According to DD-RSH-CAM with spin-orbit coupling, monoclinic BaF6Te (P21, #4) has a calculated excess of the least direct gap over the band gap by DD-RSH-CAM of 0.07 eV.
According to r2SCAN, IrOs2Te6 (Pnma) has a volume of 23.8 Å³/atom.
According to HSE06, rhombohedral LuO6Pb2Ta (R3, #146) has a volume of 14.5 Å³/atom.
According to r2SCAN+U, orthorhombic O4PtV (Pmc21, #26) has a calculated least direct gap of 0.51 eV.
At the Boltzmann equation in PET-MAD, on a structure that the potential relaxed and DFT didn't level, CaZnNI (Pbca) (temperature: 300) shows a mean lattice thermal conductivity at 300 K by the Boltzmann equation in a learned potential of 0.87 W/(m K), a lattice thermal conductivity in its best direction at 300 K by the Boltzmann equation in a learned potential of 1.31 W/(m K), a lattice thermal conductivity in its worst direction at 300 K by the Boltzmann equation in a learned potential of 0.56 W/(m K), a ratio of the best direction's lattice thermal conductivity to the worst's at 300 K by the Boltzmann equation in a learned potential of 2.36, a mean lattice thermal conductivity with one isotope of each element at 300 K by the Boltzmann equation in a learned potential of 0.89 W/(m K) and a mean width of the phonons, as a share of their frequency, at 300 K by the Boltzmann equation in a learned potential of 4.79 %.
According to PBEsol+U, monoclinic Cr2O5Ti (C2/c, #15) (remark: without LO-TO splitting) has a highest zone-center phonon of 729 cm-1.
According to HSE06, cubic GaLiPtTi (F-43m, #216) has a calculated least direct gap of 2.21 eV, a calculated band gap with spin-orbit coupling of 1.77 eV, a density of 9.44 g/cm³ and an energy above competing phases of -148 meV/atom.
At the HSEsol level, triclinic Cd3MgP8Si4 (P1, #1) shows a calculated band gap of 2.30 eV.
At the r2SCANh, of the electrons alone, at long wavelengths level, orthorhombic LaNbO4 (Cmc21, #36) shows a birefringence of 0.077 and a refractive index of 2.172. Experimentally, LaNbO4 (C2/c) has a refractive index of 2.105 (at 589 nm, middle principal value).
At the r2SCAN level, orthorhombic CoGaGe2Mg2 (Pccm, #49) (spin-paired calculation) shows a volume of 16.7 Å³/atom.
At the TASK level, trigonal Mg2O3Zn (P-3m1, #164) shows a calculated band gap of 5.03 eV.
According to HSE06, γ-B3LaO6 has a calculated band gap of 7.34 eV.
According to r2SCAN, harmonic, tetragonal AlLiO2 (P-4m2, #115) (element: Li) has a lowest optical phonon at Γ (negative if imaginary) by r2SCAN of 335 cm⁻¹, a highest phonon at Γ without the LO shift by r2SCAN of 723 cm⁻¹, a lowest phonon among the waves that double the cell (negative if imaginary) by r2SCAN of 143 cm⁻¹, a most imaginary phonon (negative, or 0 if there is none) by r2SCAN of 0 cm⁻¹, a top of the phonon spectrum by r2SCAN of 909 cm⁻¹ and a mean phonon frequency by r2SCAN of 483 cm⁻¹.
According to r2SCAN, with independent particles, TaVN2 (P-6m2) has a film's extinction coefficient k at 365 nm of 2.22 and a film's refractive index n at 365 nm of 3.03.
According to the study of a defect in HSE06 (with r2SCAN's lattice and size correction), Cu vacancy in Cu6HfWTe8 (F-43m) has a defect's acceptor level by HSE06, above the valence-band top of 0.19 eV and a defect's deepest level by HSE06, from the nearer band edge of 0.19 eV.
At the r2SCAN level, rhombohedral Li2N7Y6 (R-3, #148) shows a magnetic moment of 0.00 μB/atom.
At the r2SCAN+U level, triclinic Fe3Li2Na4O16P4 (P-1, #2) (remark: the magnetic order is undecided) shows a magnetic moment of 0.14 μB/atom.
According to AMSET without the carriers' screening of phonons (r2SCAN's bands fitted to HSE06's, with spin-orbit coupling), ZnAs2Cl2 (R-3m) (temperature: 900, bands: hse06, carriers: electrons, doping: 19) has a rate at which polar phonons scatter electrons in the pure crystal at 900 K of 249.3 per ps and a Seebeck coefficient with 10¹⁹ electrons per cm³ at 900 K by AMSET of -521 μV/K.
According to r2SCAN, monoclinic In3O14Sb2Y3 (C2/m, #12) has a volume of 12.7 Å³/atom.
According to r2SCAN, trigonal AsInO6Si (P-31c, #163) (temperature: 300) has a lattice thermal conductivity in its best direction at 300 K by the Boltzmann equation in r2SCAN of 21.88 W/(m K), a mean lattice thermal conductivity with one isotope of each element at 300 K by the Boltzmann equation in r2SCAN of 20.30 W/(m K), a share of the heat-carrying phonons' scattering that is by four-phonon collisions at 300 K by the Boltzmann equation in r2SCAN of 3.8 %, a free path beyond which half of the heat is carried at 300 K by the Boltzmann equation in r2SCAN of 79.5 nm, a lattice thermal conductivity along a at 300 K by the Boltzmann equation in r2SCAN of 21.88 W/(m K) and a lattice thermal conductivity along b at 300 K by the Boltzmann equation in r2SCAN of 21.88 W/(m K).
According to HSEsol, rhombohedral GaS (R-3m, #166) has a volume of 22.3 Å³/atom. Experimentally, GaS (P63/mmc) has a volume of 21.57 Å³/atom (diffraction).
At the r2SCAN, for the best-conducting or the mean polarisation level, CaLu3CO3 (I4132) shows an energy of the lowest plasmon for the best-conducting or the mean polarisation of 1.85 eV.
At the r2SCAN+rVV10 level, monoclinic As2CaIn4Sb2Sr(100) (P21/m, #11) shows a surface energy of 0.68 J/m2.
At the r2SCAN level, cubic O6RbRu2 (Fd-3m, #227) shows a formation energy of -1.20 eV/atom.
At the r2SCAN level, tetragonal Be2La2O7Ti (P-421m, #113) (temperature: 300) shows a lattice thermal conductivity in its best direction at 300 K by the Boltzmann equation in r2SCAN of 4.95 W/(m K), a mean lattice thermal conductivity with one isotope of each element at 300 K by the Boltzmann equation in r2SCAN of 4.94 W/(m K), a share of the heat-carrying phonons' scattering that is by four-phonon collisions at 300 K by the Boltzmann equation in r2SCAN of 5.5 %, a free path beyond which half of the heat is carried at 300 K by the Boltzmann equation in r2SCAN of 70.1 nm, a lattice thermal conductivity along a at 300 K by the Boltzmann equation in r2SCAN of 4.95 W/(m K) and a lattice thermal conductivity along b at 300 K by the Boltzmann equation in r2SCAN of 4.95 W/(m K).
At the phonons alone in r2SCAN, at 300 K level, monoclinic AsGeTe3 (P21/m, #11) shows a mean free path of electrons at 300 K in r2SCAN of 2.7 nm.
According to r2SCAN, tetragonal Tc2TiV (P4/mmm, #123) has a London penetration depth without defects in r2SCAN, with any correction for spin-orbit coupling of 38 nm, a coherence length without defects in r2SCAN, with any correction for spin-orbit coupling of 926 nm, a product of λ and the phonons' mean square energy in r2SCAN, with any correction for spin-orbit coupling of 294 meV² and a logarithmic mean energy of the phonons that couple of 24.7 meV.
According to r2SCAN+rVV10, Ca3Bi2Te6 (P2/m) has a magnetic moment of 0.00 μB/atom.
According to HSE06, orthorhombic BaGaN5P2 (P212121, #19) has a calculated band gap of 4.96 eV.
At the r2SCAN, from the Fermi surface level, trigonal BaK4Rb (P-3m1, #164) shows a mean plasma frequency of 3.27 eV.
According to DD-r2SCANH with spin-orbit coupling, triclinic Cs4S2SeTe3 (P1, #1) has an excess of the least direct gap over the band gap by DD-r2SCANH of 0.05 eV.
At the HSE06 level, Ba3Lu4O9 (R3) (temperature: 300) shows a lattice thermal conductivity in its best direction at 300 K by the Boltzmann equation in HSE06 of 1.55 W/(m K), a mean lattice thermal conductivity with one isotope of each element at 300 K by the Boltzmann equation in HSE06 of 1.46 W/(m K), a share of the heat-carrying phonons' scattering that is by four-phonon collisions at 300 K by the Boltzmann equation in HSE06 of 8.5 %, a free path beyond which half of the heat is carried at 300 K by the Boltzmann equation in HSE06 of 5.7 nm, a lattice thermal conductivity along a at 300 K by the Boltzmann equation in HSE06 of 1.41 W/(m K) and a lattice thermal conductivity along b at 300 K by the Boltzmann equation in HSE06 of 1.41 W/(m K).